Simulation summary

We ran PBEsol+SOC on TaWCN [P-6m2] and found that its density of states within about 0.2 eV of the Fermi level is 0.184 states/eV per atom.
We ran GGA-PBEsol on AlB2AsPSb [Cm] and found that its longitudinal speed of sound in a polycrystal is 6.640 km/s, its transverse speed of sound in a polycrystal is 3.990 km/s and its elastic Debye temperature is 508.0 K.
When magnesium carbonate (MgCO3) [P321] (uniaxially strained by +2% along [0001], zero transverse strain) is calculated with MS0, the energy relative to the unstrained cell is 1.561 meV/atom and the uniaxial stress, positive in tension is 3.307 GPa.
We ran DFT-LDA on the Fe-Pt-Cu compound FePtCu2 [P4mm] (at the lattice parameters of FeNiCu2) and found that its density of states within about 0.2 eV of the Fermi level is 0.666 states/eV per atom, its mean Fermi velocity is 4.335 10⁵ m/s, its spin polarisation near the Fermi level is -25.42 % and its largest spin moment on one atom is 2.279 μB.
When Ti3InN [Pm-3m] is calculated with PET-OMAD-S (machine-learned potential), the shear modulus (Hill average) is 46.26 GPa, the Young's modulus (Hill average) is 125.6 GPa, the elastic constant C11 is 205.8 GPa, the elastic constant C12 is 117.5 GPa, the elastic constant C44 is 47.73 GPa and the Poisson's ratio (Hill average) is 0.357.
When the cadmium zinc sulfide CdZn6S7 [R3m] is calculated with DD-RSH-CAM, the calculated smallest direct gap is 3.322 eV.
We ran HSE on the sodium calcium lutetium hydride NaCaLuH6 [P-6] and found that its lowest optical phonon at the zone centre (negative if imaginary) is 35.69 cm⁻¹.
When CaYNO [P4/mmm] is calculated with SevenNet-0 (machine-learned potential), the energy of formation is -2.29 eV per atom.
We ran r2SCAN+rVV10 on Sc2GeSb2Te7 [P-3m1] (+1% biaxial strain in the (0001) plane) and found that its strain normal to the (0001) plane is -0.762 %.
We ran rVV10 on L12 FePt3 [Pm-3m] (remark: not the ground state) and found that its net moment is 1.05 μB per atom. Experimentally, FePt3 (disordered, Fm-3m) has a saturation moment per atom of 1 μB (disordered by plastic deformation, 24.9 at.% Fe).
We ran MACE-MPA-0 (machine-learned potential) on the copper tantalum niobium oxide Cu4Ta3NbO12 [C2] and found that its energy of formation is -2.19 eV per atom.
We ran PET-OMAD-S (machine-learned potential) on IrCuGa4 [P4/mmm] (remark: without LO-TO splitting) and found that its top optical phonon is 213 cm⁻¹.
We ran r²SCAN on nickel ditelluride (NiTe2) [Pa-3] and found that its density is 7.966 g/cm³, its mean distance to the nearest neighbour is 2.638 Å, its lattice constant a is 6.397 Å and its mean distance from the Ni site to its 6 nearest neighbours is 2.638 Å. As measured, it has a = 6.374 Å (pyrite, synthesized under high pressure). As measured, NiTe2 (melonite, P-3m1) has a density of 7.74 g/cm³ (calculated from cell).
We ran TASK on tin nitride (Sn3N4) [R-3m] and found that its calculated band gap is 0.83 eV. Experiment gives Sn3N4 (γ, spinel, Fd-3m) a band gap of 1.6 eV (direct, approximate).
When BaAsO3 [Fm-3m] is calculated with DFT-LDA, the energy of formation is -2.31 eV per atom.
When Ag2GeS3 [Cc] is calculated with optPBE-vdW, the volume is 23.1 Å³ per atom. Experiment gives Ag2GeS3 (Cmc21) a volume of 22.06 Å³/atom (diffraction).
When the lanthanum tantalum telluride LaTaTe4 [Cmc21] is calculated with r²SCAN, the density of states within about 0.4 eV of the Fermi level is 0.359 states/eV per atom.
When ScAl3N4 [R3m] (+1.5% biaxial strain in the (0001) plane, other dimensions held) is calculated with PET-MAD-S 1.6 (machine-learned potential), the energy relative to the unstrained cell is 6.985 meV/atom and the mean in-plane stress, positive in tension is 6.378 GPa.
When Ca4Cu3AuGa2 [Cm] (+2% biaxial strain in the (001) plane) is calculated with BEEF-vdW, the density of states within about 0.2 eV of the Fermi level is 0.481 states/eV per atom, the energy relative to the unstrained cell is 4.162 meV/atom and the mean in-plane stress, positive in tension is 1.575 GPa.
When ordered MnAl0.5In1.5 [Fmmm] is calculated with GGA-PBEsol, the net moment is 0.63 μB per atom.
When the lanthanum gold silicide LaAu2Si2 [I4/mmm] is calculated with PBEsol+SOC, the density of states within about 0.2 eV of the Fermi level is 0.272 states/eV per atom.
When AlPOSe3 [P1] is calculated with HSE (remark: doubtful: it includes the strain energy of another functional's geometry), the energy of formation is -0.96 eV per atom.
We ran DFT-LDA on stannite copper cadmium germanium sulfide and found that its calculated band gap is 0.33 eV. When Cu2CdGeS4 (orthorhombic, Pmn21) is measured, the band gap is 2.05 eV.
When La2TaVO8 [I-4m2] is calculated with vdW-DF-cx, the volume is 15.9 Å³ per atom.